Calculated properties

Task: estimate the PET-MAD-S 1.6 (machine-learned potential) result for Al4Ga2InN7 [R3m, #160] (remark: without LO-TO splitting).
Answer: highest zone-center phonon 823 cm⁻¹

Q: What does MN12-SX give for CaS2 [Pa-3, #205]?
A: The calculated band gap is 3.84 eV.

When unstrained GaS (P63/mmc) is measured, the volume is 21.57 Å³/atom (diffraction).
Task: estimate the r²SCAN+D3(BJ) result for GaS [R-3m, #166] (+1% biaxial strain in the (10-10) plane).
Answer: volume 21.8 Å³ per atom

Q: What does HSE06 hybrid DFT give for AgAuSc [I4mm, #107]?
A: The formation energy is -0.62 eV per atom.

Q: What does HSE06 hybrid DFT give for CBr2Te4 [Pna2_1, #33]?
A: The calculated band gap is 1.40 eV.

Q: What does MACE-MPA-0 (machine-learned potential) give for Al3Ga4N4As3 [Imm2] (remark: doubtful: it relaxed to a cell whose proportions differ from the given one's by over 8%)?
A: The lowest optical phonon at the zone centre (negative if imaginary) is 43.33 cm⁻¹.

Task: estimate the DFT (PBEsol) result for WNb [Cmmm, #65].
Answer: density of states within about 0.4 eV of the Fermi level 0.721 states/eV per atom

As measured, WSe2 (single layer, P63/mmc) has a hole mass of 0.54 m_e (monolayer, film, ARPES).
Task: estimate the rev-vdW-DF2 result for 2H-WSe2.
Answer: hole mass (harmonic mean over directions) 0.897 m_e

Q: What does HSE06+D3 give for GeH3Cl [Cmc2_1, #36] (at 1 GPa)?
A: The lowest optical phonon at the zone centre (negative if imaginary) is 54.57 cm⁻¹.

Q: What does DFT (PBEsol) give for RhRb3H6 [Fm-3m, #225]?
A: The Poisson's ratio (Hill average) is 0.249, the longitudinal speed of sound in a polycrystal is 3.459 km/s, the transverse speed of sound in a polycrystal is 2.000 km/s and the elastic Debye temperature is 262.3 K.

Q: What does HSE06 hybrid DFT give for Ni2PtIrW2 [P4mm, #99]?
A: The calculated band gap is 0.00 eV.

Q: What does DFT (PBEsol) give for BaPb3S4 [Cmmm] (remark: doubtful)?
A: The hole mass (harmonic mean over directions) is 0.138 m_e.

Task: estimate the PBE0 result for MgSbAlTe4 [I-4].
Answer: calculated smallest direct gap 1.735 eV

Task: estimate the EAM (force field) result for Mo5Al2 [R-3m, #166] (remark: without LO-TO splitting).
Answer: highest zone-center phonon 276 cm⁻¹

Task: estimate the r2SCAN meta-GGA result for GaCu2CoSc4 [R-3m, #166].
Answer: formation energy -0.39 eV per atom

Q: What does SevenNet-l3i5 (machine-learned potential) give for Lu2NO [R-3m, #166] (remark: without LO-TO splitting)?
A: The highest zone-center phonon is 426 cm⁻¹.

Task: estimate the SevenNet-l3i5 (machine-learned potential) result for GaPtU [P-62m, #189] (remark: without LO-TO splitting).
Answer: highest zone-center phonon 210 cm⁻¹

Task: estimate the HSE06 hybrid DFT result for ordered Cd0.75Zn0.25Se [P-43m, #215] (on the lattice of Cd3ZnS4).
Answer: calculated smallest direct gap 2.128 eV and hole mass (harmonic mean over directions) 0.286 m_e

Task: estimate the DFT-LDA result for TiAgPtAl [I-4m2].
Answer: density of states within about 0.2 eV of the Fermi level 0.459 states/eV per atom and mean Fermi velocity 2.826 10⁵ m/s

Q: What does vdW-DF-cx give for HgTiS2 [R-3m, #166] (remark: doubtful: it relaxed to a cell whose proportions differ from the given one's by over 8%)?
A: The volume is 19.6 Å³ per atom.

As measured, unstrained Ni0.5Pt0.5 (alloy, Fm-3m) has an ordered moment of 0.28 μB (for Ni, magnetic diffuse neutron scattering).
Q: What does r2SCAN meta-GGA give for PtNi [Amm2, #38] (+0.5% uniaxial strain along [001])?
A: The density of states within about 0.2 eV of the Fermi level is 1.072 states/eV per atom, the spin polarisation near the Fermi level is -71.87 %, the largest spin moment on one atom is 0.974 μB, the energy relative to the unstrained cell is 0.072 meV/atom and the uniaxial stress, positive in tension is 0.733 GPa.

Task: estimate the SevenNet-0+D3(BJ) (machine-learned potential) result for YLaRb2O4 [P2/m, #10].
Answer: formation energy -2.78 eV per atom

Q: What does DFT (PBEsol) give for Ga12AuPtSr2 [I4/mmm, #139]?
A: The density of states within about 0.4 eV of the Fermi level is 0.281 states/eV per atom, the shear modulus (Hill average) is 27.95 GPa, the Young's modulus (Hill average) is 74.33 GPa, the elastic constant C11 is 100.7 GPa, the elastic constant C12 is 52.21 GPa and the elastic constant C13 is 59.10 GPa.

Q: What does HSE06+D3(BJ) give for Ga4In2Te3S3 [Cm, #8] (+2.25% shear strain between [010] and [001])?
A: The calculated band gap is 1.87 eV.

Q: What does AM05 give for MnRh3As4 [Pm, #6]?
A: The magnetic moment is 0.12 μB per atom.

Task: estimate the r2SCAN meta-GGA result for C4H9N5 [C2/c, #15] (-0.5% biaxial strain in the (001) plane).
Answer: calculated smallest direct gap 5.676 eV

Task: estimate the PET-OMAD-S (machine-learned potential) result for Cu3BrI2 [Imm2, #44].
Answer: bulk modulus 50 GPa

Q: What does vdW-DF-cx give for Al6CoWTa [P2, #3]?
A: The density of states within about 0.2 eV of the Fermi level is 0.490 states/eV per atom.

Task: estimate the DFT (PBEsol) result for InLi2ICl2 [I-42m, #121].
Answer: formation energy -1.36 eV per atom

Task: estimate the B1WC result for ordered In0.5Ga0.25Al0.25Se [I-4, #82] (on the lattice of In2GaAlS4).
Answer: calculated smallest direct gap 1.980 eV

Q: What does DFT-LDA give for ordered Sn0.2Si0.8 [I4_1/amd, #141]?
A: The shear modulus (Hill average) is 54.27 GPa, the Young's modulus (Hill average) is 133.7 GPa, the elastic constant C11 is 163.5 GPa, the elastic constant C12 is 30.66 GPa and the elastic constant C13 is 55.36 GPa.

Task: estimate the HSE06 hybrid DFT result for ordered Hf0.75Zr0.25O2 [Pmmm, #47].
Answer: calculated band gap 5.10 eV